Computed values

ScAlSe₃ (scandium aluminum selenide) [P3m1, No. 156] / r2SCAN+D3(BJ) / unit-cell parameter a: 3.854 angstrom / unit-cell parameter c: 9.492 angstrom
Li₂SrGeS₄ [I4̄2m, No. 121] / PET-OMAD-S (machine-learned potential) / C44: 20.41 GPa / Poisson's ratio (Voigt–Reuss–Hill average): 0.284 / aggregate compressional wave velocity VP: 4.809 km/s / vt (polycrystal): 2.643 km/s / Debye temperature ΘD from the average sound velocity: 321.1 K
In3Al3P3Sb2As [P31m], (10-10) surface, 12.6 Å film / r2SCAN / ionization potential: 4.87 eV
Heusler MnCo2Si [Fm-3m], Zn substituting for Si, 1 in 8 / PBEsol / unit-cell parameter a: 5.562 angstrom / average bond length at the dopant site (8 nearest neighbors): 2.467 angstrom / relative change in mean atomic volume: 0.128 %
TiPdSi₂ (titanium palladium silicide) [P2₁/m, No. 11], (010)-oriented surface, 7.1 Å thick film / PBE / average DOS within approximately ±0.2 eV of the Fermi level: 0.627 states/eV per atom
BaPbNb₂O₆ (barium lead niobium oxide) [P4/mmm, No. 123] / revTPSS / average DOS within approximately ±0.4 eV of the Fermi level: 0.279 states/eV per atom
HfZrNbN₃ (hafnium zirconium niobium nitride) [P3m1, No. 156], (112̄0)-oriented surface, 6.3 Å thick film / SevenNet-0 (machine-learned potential) / γ_surf: 1.86 J/m^2
CrSiTe₃, neutral Cr-on-Si antisite defect (Cr(Si)) in a sheet, 30-atom supercell, elemental reference states / r2SCAN / defect formation enthalpy ΔHf: 0.98 eV
ZrGeSi [Fdd2, No. 43], (010)-oriented surface, 9.1 Å thick film / PBEsol / average DOS within approximately ±0.2 eV of the Fermi level: 0.591 states/eV per atom
Mn-Cu-In-Al compound MnCuInAl [P4mm, No. 99], (110)-oriented surface, 6.3 Å thick film / PBE / theoretical bandgap: 0.00 eV
MoPBr [P6₃mc, No. 186], atomically thin sheet, layer count 1 / LDA / cleaving energy: 0.74 J/m^2
zinc blende GaP [F4̄3m, No. 216] / PBEsol / atomic volume: 20.1 Å3/atom; vs observed: volume 20.24 Å³/atom (diffraction)
Ga₃PAsSb [P3m1, No. 156], (112̄0)-oriented surface, 8.1 Å thick film / PBEsol / average nearest-neighbor distance: 2.422 angstrom / geometric slab thickness excluding atomic radii: 7.221 angstrom / smallest interatomic separation: 2.327 angstrom
MgHgS₂ (magnesium mercury sulfide) [R3m, No. 160], Cl at the S position (Cl(S)) (next to 1 Hg and 3 Mg), site fraction 1/14 / LDA (remark: doubtful: it includes the strain energy of another functional's geometry) / substitution energy: 0.55 eV
Mo₄S₃Se₄Te [Pm, No. 6], P at the Se position (P(Se)) (site 4 of 4), site fraction 1/8 / SevenNet-0+D3(BJ) (machine-learned potential) / substitution energy: 0.62 eV
LaTi₂BiO₆ (lanthanum titanium bismuth oxide) [R32, No. 155], Cl at the O position (Cl(O)) (3-fold site), site fraction 1/18 / PBEsol / substitution energy: 3.40 eV
CoPt₂NiSi₄ (cobalt platinum nickel silicide) [Pm, No. 6], neutral Si vacancy (V(Si)) (site 2 of 4), 32-atom host supercell / LDA / average DOS within approximately ±0.4 eV of the Fermi level: 0.348 states/eV per atom
GeSb2Te4 [R-3m] / r2SCAN (remark: doubtful: the average over energy may be far from the value at the Fermi level itself, and can even change the other way) / average DOS within approximately ±0.4 eV of the Fermi level: 0.451 states/eV per atom
MgSiAs₂ [Pna2₁, No. 33], (010)-oriented surface, 4.2 Å thick film / HSE06@PBE / theoretical bandgap: 2.07 eV; vs observed: bulk MgSiAs2 (I-42d): band gap 1.83 eV
Pb₄SnTe₅ (lead tin telluride) [R3̄m, No. 166], (112̄0)-oriented surface, 9.1 Å thick film / HSE06 / theoretical smallest valence-to-conduction band gap at the same k-point: 1.333 eV; vs observed: Pb0.8Sn0.2Te (alloy, Fm-3m): band gap 0.21 eV (300 K, p-type, near-surface region, from extrapolation of capacitance curve, electrolyte capacitance-voltage)
Pd [Fm-3m], (001) surface, 9.9 Å film / PBE / theoretical bandgap: 0.00 eV; vs observed: bulk Pd (Fm-3m): band gap 0 eV (a metal, no gap)
Cu, (001)-oriented film, ~7 Å thick / PBEsol / WF: 4.60 eV
MgScAlO₄ (magnesium scandium aluminum oxide) [R3m, No. 160], Ge at the Al position (Ge(Al)), +0.5% biaxial strain in the (0001) plane (indexed on the ordered cell), 1 in 4 / PBE (remark: doubtful) / net μ_spin per cell: 0.122 μ_B / maximum site-projected spin moment: 0.036 μ_B
GeSiO4 [P21/c], (001) surface, 4.7 Å film / PBE (remark: doubtful: it includes the strain energy of another functional's geometry) / γ_surf: 0.75 J/m^2